Computed values

## SrAlGaTe4 (I222)
r²SCAN+D3(BJ) results
formation energy: -0.9 eV/atom

## tetragonal La2PtNiN (P4/mmm)
DFT-PBEsol results
bulk modulus B_0: 117 GPa

## trigonal GaBiCl6 (P312)
rVV10 results
hole effective mass (harmonic mean over directions): 3.045 m0
G_VRH: 5.04 GPa
VRH-averaged elastic modulus E: 13.51 GPa
elastic constant C11: 32.17 GPa
elastic constant C12: 16.72 GPa

## cubic perovskite BaFeO3, biaxial ε_∥ = +1.2%, (111) plane
DFT-HSE06 results
computed bandgap energy: 0.0 eV

## SrHOI (P63mc)
DFT-r2SCAN results
remark: without LO-TO splitting
highest phonon wavenumber at q = 0 (without LO–TO splitting): 3719 cm⁻¹

## tetragonal ZrRuIrSi2 (I-4m2)
DFT-HSE06 results
remark: without LO-TO splitting
highest phonon wavenumber at q = 0 (without LO–TO splitting): 540 cm⁻¹

## Sn3S4Se2 (C2/m)
rVV10 results
computed E_g (direct): 0.771 eV

## L12 FePd3, pressure: 7.5 GPa
WC results
net magnetic moment μ: 1.1 μ_B/atom
measured: FePd3 (Pm-3m) at ambient pressure: saturation moment per atom 1.09 μB (experimental moment per formula unit)

## InGa2Al3Sb6 (P3m1)
HSEsol results
computed bandgap energy: 0.8 eV

## AuIn2 (P4/nmm)
DFT-r2SCAN results
ρλ along the c-axis: 11.05 10⁻¹⁶ Ω m²

## cubic MgTiFe4 (F-43m)
PET-OMat-S (machine-learned potential) results
G_VRH: 79.26 GPa
VRH-averaged elastic modulus E: 192.5 GPa
elastic constant C11: 201.1 GPa
elastic constant C12: 68.05 GPa
elastic constant C44: 89.10 GPa
Poisson's ratio from the Hill-averaged bulk and shear moduli: 0.214

## orthorhombic ordered Mg0.25Cd0.75Se0.25Te0.75 (Pmm2), [010] axis strained uniaxially by -1%
DFT-r2SCAN results
lattice parameter along the a axis: 4.505 Å
cell parameter along the b axis: 4.557 Å
lattice constant c: 12.82 Å
calculated density: 5.195 g/cm³
average nearest-neighbor distance: 2.749 Å
minimum first-shell coordination distance d_min of Cd: 2.702 Å